Simulation summary

Sc3In2N5 (Immm) by MACE-MPA-0 (machine-learned potential) => enthalpy of formation -1.04 eV per atom
hexagonal LuS (#194) by MACE-MPA-0 (machine-learned potential) => enthalpy of formation -1.80 eV per atom; vs measured: LuS (Fm-3m): formation enthalpy -416.6 kJ/mol, or -2.159 eV/atom (powder, 298 K, Knudsen effusion mass spectrometry with Gibbs-Duhem integration)
Sc3InN4 (P2/c) by r2SCAN meta-GGA => enthalpy of formation -1.62 eV per atom
Li4GeO4 (Cmcm) by SevenNet-0+D3(BJ) (machine-learned potential) => enthalpy of formation -2.11 eV per atom
CdSiN2 (R3m) by WC (remark: doubtful: it includes the strain energy of another functional's geometry) => enthalpy of formation -0.34 eV per atom
FeB-type HfSi by SevenNet-l3i5 (machine-learned potential) => enthalpy of formation -0.83 eV per atom; vs measured: formation enthalpy -34 kcal/mol (298 K, listed as formation energy)
monoclinic In$_{2}$Al$_{2}$SiO$_{8}$ (#12) by PBE+D3 => enthalpy of formation -2.34 eV per atom
trigonal WAlN$_{2}$ (#156) by PET-OMat-S (machine-learned potential) => enthalpy of formation -0.70 eV per atom
monoclinic HfTi$_{2}$VO$_{8}$ (#10) by DFT-LDA (remark: doubtful: it includes the strain energy of another functional's geometry) => enthalpy of formation -3.48 eV per atom
Ge2ScBiSeTe4 (Cm) by GGA-PBEsol => enthalpy of formation -0.41 eV per atom
LaAu3 (P63/mmc) by vdW-DF-cx (remark: doubtful: it includes the strain energy of another functional's geometry) => enthalpy of formation -0.64 eV per atom
CuSe (Pmmn), sheet, 1 layer by PBE+D3 (remark: doubtful: it includes the strain energy of another functional's geometry) => enthalpy of formation 0.06 eV per atom
monoclinic ordered Nb$_{0.5}$Ta$_{0.5}$O$_{2}$ (#8), ultrathin sheet, 1 layer thick by PBE+D3(BJ) => enthalpy of formation -2.20 eV per atom
tetragonal MgBiSbO$_{6}$ (#102) by SevenNet-l3i5 (machine-learned potential) => enthalpy of formation -1.49 eV per atom
trigonal CdHg$_{5}$S$_{6}$ (#157) by PET-OMat-S+D3(BJ) (machine-learned potential) => enthalpy of formation -0.27 eV per atom
B2 CoAl (Pm-3m) by GGA-PBE => enthalpy of formation -0.61 eV per atom; vs measured: formation enthalpy -26.4 kcal/mol (CsCl type)